Calculated properties

MS2 gives FeZrF6 (Fm-3m) (on the lattice of MnZrF6) a magnetic moment of 0.50 μB per atom. DFT-LDA predicts that HfZrCrN₃ (I4mm, no. 107) has a magnetic moment of 0.42 μB per atom. DFT (PBEsol) gives Hf₂WVO₈ (Cmmm, no. 65) (ε_biax = +2% in the (100) plane, all other strains zero) a magnetic moment of 0.25 μB per atom. DFT (PBE) gives full-Heusler Co₂FeSi a magnetic moment of 1.35 μB per atom. In the lab, it shows a saturation moment per atom of 1.482 μB (powder, 4.2 K, SQUID magnetometry). WC gives Pb₂CoHgO₄ (P4/mmm, no. 123) a magnetic moment of 0.23 μB per atom. optB86b-vdW predicts that MnCo₂Pd (P4mm, no. 99) has a magnetic moment of 1.83 μB per atom. DFT (PBEsol) predicts that CdMnZnS₃ (Imm2, no. 44) (under biaxial strain of -0.75% in the (001) plane) has a magnetic moment of 0.00 μB per atom. DFT-LDA predicts that Cr₂SSe (P4mm, no. 99) has a magnetic moment of 0.15 μB per atom. DFT (r2SCAN) gives NiClI (R3m, no. 160) (P = 4 GPa) a magnetic moment of 0.67 μB per atom. DFT (PBEsol) gives Fe₆CoPdNi₂ (P4mm, no. 99) a magnetic moment of 1.89 μB per atom. DFT (r2SCAN) predicts that RuMn3Se8 (R-3) has a magnetic moment of 0.26 μB per atom. DFT-LDA gives Co₂AgCu₂ (R-3m, no. 166) a magnetic moment of 0.64 μB per atom. DFT (PBE) predicts that Y₂Mn₅Co₁₂ (R-3m, no. 166) has a magnetic moment of 0.91 μB per atom. MS2 predicts that Pr2O3 (P-3m1) (+0.5% uniaxial strain along [0001]) has a magnetic moment of 0.80 μB per atom. AM05 gives Mn₆SSe₄Te (P3m1, no. 156) a magnetic moment of 2.41 μB per atom. r2SCANh gives NaMnAs (P4/nmm) a magnetic moment of 0.00 μB per atom. DFT (PBEsol) predicts that CuZrTeO₆ (P4₂nm, no. 102) has a magnetic moment of 0.11 μB per atom. DFT-LDA predicts that CoNi₂Cu (P4mm, no. 99) has a magnetic moment of 0.64 μB per atom. DFT-LDA predicts that FePS3 (C2/m) (remark: not the ground state) has a magnetic moment of 0.00 μB per atom. PBE+U gives Ba2ZrMnO6 (Fm-3m) a magnetic moment of 0.00 μB per atom. DFT (PBEsol) predicts that hexagonal iron monogermanide (P6/mmm, no. 191) (in the ferromagnetic phase) has a magnetic moment of 0.66 μB per atom. In experiments on FeGe (B20, P213), the saturation moment per atom is 0.5 μB (bulk, field-saturated helimagnet). PW91 predicts that MnAs₂FeO₆ (R3, no. 146) (lattice parameters set to MnSb₂FeO₆ values) has a magnetic moment of 0.10 μB per atom. DFT (r2SCAN) predicts that MnZn (Pm-3m) has a magnetic moment of 1.83 μB per atom. DFT (PBEsol) gives BaCaCr₂O₆ (P4/mmm, no. 123) (remark: not the ground state) a magnetic moment of 0.39 μB per atom. MS2 gives FeNi (R-3m, no. 166) a magnetic moment of 1.72 μB per atom. Experiment gives Fe0.5Ni0.5 (alloy, Fm-3m) a saturation moment per atom of 1.69 μB (experimental value quoted from Swartzendruber et al.). DFT (PBEsol) predicts that MnFeP₂ (Cc, no. 9) has a magnetic moment of 0.40 μB per atom. PBE+D3(BJ) predicts that Mo2ReS6 (P3m1) (at 1 GPa) (remark: doubtful) has a magnetic moment of 0.00 μB per atom. DFT (PBE) predicts that Ba₆SrV₁₀ (R-3m, no. 166) has a magnetic moment of 0.00 μB per atom. DFT (PBE) predicts that BiMn2SbO6 (R3) (spins ferromagnetic) has a magnetic moment of 0.80 μB per atom. PW91 gives InGaCuO₄ (R3m, no. 160) (under uniaxial strain of +1% in the [0001] direction) a magnetic moment of 0.14 μB per atom. optB88-vdW predicts that CrTiCN (R3m, no. 160) (under biaxial strain of -1% in the (0001) plane) (remark: doubtful) has a magnetic moment of 0.38 μB per atom. optB88-vdW gives SrPbRu₂O₆ (I-42m, no. 121) (ε_biax = +1% in the (110) plane, all other strains zero) a magnetic moment of 0.29 μB per atom.